CuCl2 [P-3m1]; PBE+D3; net magnetization 0.33 Bohr magnetons per atom
double perovskite LiSr2ReO6 [#225]; DFT-r2SCAN; formation energy -2.57 eV per atom
cubic GeTe [#225]; DFT-PBE; volume 27.6 Å3/atom; vs expt.: volume 27.16 Å³/atom (diffraction)
w-AlN, cell parameters taken from GaN; GW (G0W0 from PBE); calculated E_gap 4.90 eV; vs expt.: unstrained AlN (P63mc): band gap 6.1 eV
Pb7S4Se3 [#166], R-3m ordering, 29% unlike pairs; DFT (LDA); formation energy -0.66 eV per atom
ilmenite-type NaNbO3; DFT-PBE; volume 13.3 Å3/atom; vs expt.: volume 12.83 Å³/atom (diffraction)
ordered Ga0.5Al0.5P0.5As0.5 [#160], ε_biax = +1% in the (11-20) plane, all other strains zero; DFT-PBEsol; calculated minimum vertical band gap 1.114 eV
ordered Ta0.2Nb0.8C [#12], +3% axial strain in the [010] direction; DFT-PBE; calculated E_gap 0.00 eV
Li5PS4Cl2 [#38], -0.75% axial strain in the [010] direction; DFT (LDA); hole conductivity effective mass (directional harmonic mean) 1.267 m_0; E_strained − E_unstrained 0.203 meV atom⁻¹; longitudinal stress in uniaxial tension (+) or compression (−) -0.336 GPa
ordered InTe0.25Se0.5S0.25 [#42]; DFT-r2SCAN; unit-cell edge length a 6.838 Å; unit-cell edge length b 11.66 Å; c-axis lattice parameter 11.68 Å; mass per unit volume 5.542 g/cm3; mean nearest-neighbor separation 2.799 Å; shortest In nearest-neighbour distance 2.495 Å
InBAsSb [Pmm2], at 1.5 GPa; LAK; N(E) within ~0.2 eV of E_F 0.359 states/eV per atom; mean Fermi velocity ⟨v_F⟩ 7.173 10⁵ m/s
Tl3Al [P4/mmm]; DFT-r2SCAN; N(E) within ~0.2 eV of E_F 0.425 states/eV per atom
Sc2YAlN4 [#8]; r2SCAN+D3(BJ)-ATM; electron effective mass m* 0.30 m_0
fluorite-type Al2Cu [Fm-3m]; PET-OMat-S (machine-learned potential); G_VRH 42.30 GPa; isotropic Young's modulus in the Voigt–Reuss–Hill (VRH) scheme 110.5 GPa; elastic stiffness c11 144.2 GPa; elastic stiffness c12 70.57 GPa; elastic stiffness c44 46.44 GPa; ν_VRH 0.306; vs expt.: Al2Cu (I4/mcm): shear modulus 41.4 GPa (4.2 K, ultrasonic pulse-echo), Poisson's ratio 0.34 (4.2 K, ultrasonic pulse-echo); Al2Cu (body-centred tetragonal, I4/mcm): Young's modulus 105 GPa
NiN [#216]; PET-OMat-S (machine-learned potential); bulk modulus K 208 GPa
1T-PtSe2 [P-3m1], -2.25% biaxial strain in the (0001) plane, other dimensions held; DFT (LDA); lowest zone-centre optic mode frequency (negative when imaginary) 173.2 cm⁻¹
BaSrHf2O6 [P4/mmm], +2% biaxial strain in the (001) plane; DFT-PBE; E_strained − E_unstrained 12.00 meV atom⁻¹; mean in-plane stress (negative in compression) 6.607 GPa
4H-SiC, (10-10) biaxial strain, ε = -0.5%; GFN1-xTB (tight binding); E_strained − E_unstrained 0.812 meV atom⁻¹; mean in-plane stress (negative in compression) -2.305 GPa
Ca2TiSnO6 [#123]; DFT-PBEsol (remark: doubtful); hole conductivity effective mass (directional harmonic mean) 1.146 m_0
RuCo2Si6 [#164]; TPSS (remark: doubtful: it includes the strain energy of another functional's geometry); formation energy -0.38 eV per atom
ordered Mg0.5Hg0.5Al2O4 [#216]; PBE0@PBE; calculated E_gap 4.80 eV
alpha-CsPbI3 [Pm-3m]; HSE06@PBE; calculated E_gap 1.73 eV
Pb2ZrSnO6 [Amm2], -2% biaxial strain in the (100) plane; DFT-PBEsol; electron effective mass m* 0.44 m_0
LiFeP [#129], +3% axial strain along [001] at fixed cross-section; DFT-r2SCAN (remark: without LO-TO splitting); highest optical phonon frequency at Γ 414 cm⁻¹
K6ZnSe4 [#186]; DFT-r2SCAN; unit-cell edge length a 10.19 Å; c-axis lattice parameter 7.900 Å; mass per unit volume 2.878 g/cm3; mean nearest-neighbor separation 2.942 Å
Mn4Fe4CO [#47]; DFT-PBEsol; unit-cell edge length a 3.755 Å; unit-cell edge length b 3.795 Å; c-axis lattice parameter 7.534 Å; mass per unit volume 7.286 g/cm3; mean nearest-neighbor separation 2.029 Å
ideal beta-cristobalite GeO2 [Fd-3m], at 1.5 GPa; GLLB-SC; calculated E_gap 5.36 eV; vs expt.: GeO2 (rutile, P42/mnm) at ambient pressure: band gap 4.6 eV
ordered ScIn0.5Ga0.5O3 [#146], (11-20) biaxial strain, ε = -2%; MACE-MPA-0 (machine-learned potential); E_strained − E_unstrained 8.102 meV atom⁻¹; mean in-plane stress (negative in compression) -5.654 GPa
corundum-type In2O3 [#167]; DFT (LDA) (remark: doubtful: it includes the strain energy of another functional's geometry); formation energy -1.80 eV per atom; vs expt.: formation enthalpy -925.92 kJ/mol (α, 298 K)
MnMo2CoGe2 [#156]; SevenNet-l3i5 (machine-learned potential); G_VRH 36.16 GPa; isotropic Young's modulus in the Voigt–Reuss–Hill (VRH) scheme 101.5 GPa; elastic stiffness c11 246.2 GPa; elastic stiffness c12 155.9 GPa; elastic stiffness c13 125.4 GPa; elastic stiffness c33 282.6 GPa
rutile MgF2 [P42/mnm]; WC; calculated E_gap 6.74 eV; vs expt.: band gap 12.2 eV
B19 WIr [Pmma]; DFT-PBEsol; N(E) within ~0.2 eV of E_F 0.603 states/eV per atom; mean Fermi velocity ⟨v_F⟩ 5.889 10⁵ m/s; isotropically averaged Drude plasma energy 6.685 eV; (ρλ)_avg over directions 7.345 10⁻¹⁶ Ω m²